Computed values

compound  symmetry  case  functional  result  observed
SnMg2SiN4  I-42m  -  G0W0 with spin-orbit coupling  calculated band gap 3.1 eV  -
Ti9O2N4  P-3c1  -  DFT (r2SCAN)  ΔE_f -1.8 eV/atom  -
WSn3O6  R-3  -  DFT (r2SCAN)  density 7.13 g/cc; formation energy with respect to competing phases 125 meV/atom; E_coh 5.13 eV/atom  -
BeCu2GeTe4  I-4  -  DFT (r2SCAN)  V/N 26 Å3/atom  -
SnAg2Se2S  Cmc21  -  phonons at Γ and the response to a field (r2SCAN+rVV10)  static permittivity entered in the AMSET transport calculation 12.4; effective polar phonon frequency in energy units 22 meV  -
(10-14)-oriented GaSrGe surface  P63/mmc  -  DFT (r2SCAN)  electron work function 3.5 eV  -
AlInCu2Se4  I-4  temperature: 300, grain: 20  Boltzmann equation in r2SCAN+rVV10  BTE-calculated mean phonon thermal conductivity κ_ph at 300 K using the r²SCAN functional 5.40 W/(m·K); minimum principal component of κ_ph(300 K) from the BTE at the r²SCAN level 5.38 W/(m·K); ratio of largest to smallest principal lattice thermal conductivity at 300 K from the phonon Boltzmann equation at the r²SCAN level 1.01; mean fractional phonon linewidth at T = 300 K from r²SCAN Boltzmann transport calculations 2.11 %; relative coherence contribution to the lattice thermal conductivity at 300 K (BTE, r2SCAN) 1.95 %; direction-averaged lattice thermal conductivity κ_L for 20 nm grains at 300 K from dispersion-corrected r2SCAN 1.244 W/(m·K)  -
Ba2TeF2  I4/mmm  -  DFT (r2SCAN)  G-modulus 21 GPa; elastic modulus (E) 54 GPa  -
D019 GaMn3  -  -  DFT (r2SCAN)  calculated band gap 0.0 eV  GaMn3 (tetragonal DO22, I4/mmm): band gap = 0 eV (a metal, no gap)
GaScO3  C2/m  -  an optimally tuned hybrid (PBE-based, with a spin-orbit correction)  calculated band gap indirectness (E_dir − E_g) from the optimally tuned hybrid 0.00 eV  -
Cu2CdSnSeS3  Cm  -  HSE06 with independent particles, at long wavelengths  HSE06 independent-particle birefringence in the long-wavelength limit 0.136; static refractive index (HSE06, independent-particle approximation) 2.63  -
RuTe2  Pa-3  -  DFT (r2SCAN)  V/N 22 Å3/atom  volume = 21.75 Å³/atom (diffraction)